{"formula": "CaWO3", "sg": "Imma", "xc": "SevenNet-0 (machine-learned potential)", "V/N [Å3/atom]": 12.9}
{"formula": "Cu4MgHgSn2Se4Te4", "sg": "Amm2", "xc": "PBEsol", "V/N [Å3/atom]": 26.6}
{"formula": "Al6Hf10N", "sg": "P-31m", "xc": "PBEsol", "V/N [Å3/atom]": 18.3}
{"formula": "AlB3NP3", "sg": "Pm", "xc": "GFN1-xTB (tight binding)", "V/N [Å3/atom]": 12.4}
{"formula": "LuYC3N6", "sg": "R3", "xc": "MACE-MPA-0 (machine-learned potential)", "V/N [Å3/atom]": 15.8}
{"formula": "C13H10P4O5", "sg": "C2", "xc": "r2SCAN+D4", "remark": "doubtful: the cell isn't fully relaxed", "V/N [Å3/atom]": 12.0}
{"formula": "CaF2", "sg": "P6_3/mmc", "case": "at 4 gigapascals", "xc": "SevenNet-0 (machine-learned potential)", "V/N [Å3/atom]": 11.9, "observed": "CaF2 (Fm-3m) at ambient pressure: volume 13.59 Å³/atom (diffraction)"}
{"formula": "NiTi7", "sg": "Im-3m", "xc": "WC", "V/N [Å3/atom]": 15.6}
{"formula": "CaLa2GeO6", "sg": "R-3", "xc": "PBEsol", "V/N [Å3/atom]": 13.0}
{"formula": "Y5O7", "sg": "C2/m", "case": "+3% uniaxial strain along [010]", "xc": "PBEsol", "V/N [Å3/atom]": 13.6}
{"formula": "NpRh2Ge2", "sg": "I4/mmm", "xc": "r2SCAN", "V/N [Å3/atom]": 17.9}
{"formula": "GaTi3N2", "sg": "P6_3/mmc", "xc": "MACE-MPA-0 (machine-learned potential)", "V/N [Å3/atom]": 11.9}
{"formula": "Sn2NiLa", "sg": "Cmcm", "case": "+1.6% (001) biaxial strain", "xc": "PBEsol", "V/N [Å3/atom]": 23.3}
{"formula": "ScHBrI", "sg": "P3m1", "xc": "r2SCAN+D3(BJ)", "V/N [Å3/atom]": 21.5}
{"formula": "CuCr3", "sg": "P6_3/mmc", "xc": "PBEsol", "V/N [Å3/atom]": 11.4}
{"formula": "Ga2Mg2S5", "sg": "P-3m1", "xc": "BEEF-vdW", "V/N [Å3/atom]": 21.2}
{"formula": "Au4Zr", "sg": "I4/m", "xc": "r2SCAN", "V/N [Å3/atom]": 18.0}
{"formula": "La4Mg4N4SO3", "sg": "Cm", "case": "+4.5% (001) biaxial strain", "xc": "r2SCAN", "V/N [Å3/atom]": 17.8}
{"formula": "alpha-cristobalite SiO2", "sg": "P4_12_12", "xc": "r2SCAN", "V/N [Å3/atom]": 14.3, "observed": "volume 14.11 Å³/atom (10 K, diffraction)"}
{"formula": "Ag2Yb", "sg": "Fd-3m", "xc": "r2SCAN", "V/N [Å3/atom]": 21.1, "observed": "Ag2Yb (Imma): volume 22.93 Å³/atom (diffraction)"}
{"formula": "Mo3S4Te2", "sg": "P3m1", "xc": "r2SCAN+D3(BJ)", "V/N [Å3/atom]": 20.7}
{"formula": "TiWSi2", "sg": "Pmn2_1", "xc": "PET-MAD-S 1.6 (machine-learned potential)", "remark": "doubtful: it relaxed to a cell whose proportions differ from the given one's by over 8%", "V/N [Å3/atom]": 14.3}
{"formula": "Be3HgS3Te", "sg": "P3m1", "xc": "r2SCAN", "V/N [Å3/atom]": 19.1}
{"formula": "Nb3ScC2P2", "sg": "P3m1", "xc": "r2SCAN+rVV10+SOC", "V/N [Å3/atom]": 13.9}
{"formula": "α-PbO", "sg": "P4/nmm", "case": "+2% uniaxial strain along [110]", "xc": "r2SCAN+rVV10", "V/N [Å3/atom]": 19.9, "observed": "unstrained PbO (P4/nmm): volume 19.83 Å³/atom (295 K, diffraction)"}
{"formula": "Mo2Y2O7", "sg": "Fd-3m", "case": "+2% (001) biaxial strain", "xc": "MACE-MPA-0 (machine-learned potential)", "V/N [Å3/atom]": 13.1, "observed": "unstrained Mo2Y2O7 (Fd-3m): volume 12.17 Å³/atom (diffraction)"}
{"formula": "CaLaY2Te4", "sg": "Imma", "case": "Imma order with 46% unlike pairs", "xc": "TM", "V/N [Å3/atom]": 30.3}
{"formula": "SnCuLiMgSTe3", "sg": "P1", "xc": "r2SCAN", "V/N [Å3/atom]": 28.4}
{"formula": "TiSb3P", "sg": "Pm", "case": "+1% axial strain in the [010] direction", "xc": "PBEsol", "V/N [Å3/atom]": 23.5}
{"formula": "CdSr2GeN", "sg": "P2_1/m", "xc": "PBEsol", "V/N [Å3/atom]": 24.2}
{"formula": "Al4Ga3InN2As6", "sg": "Cm", "xc": "r2SCAN", "V/N [Å3/atom]": 21.3}
{"formula": "CaK2H4", "sg": "I4/mmm", "xc": "TPSS", "V/N [Å3/atom]": 19.7}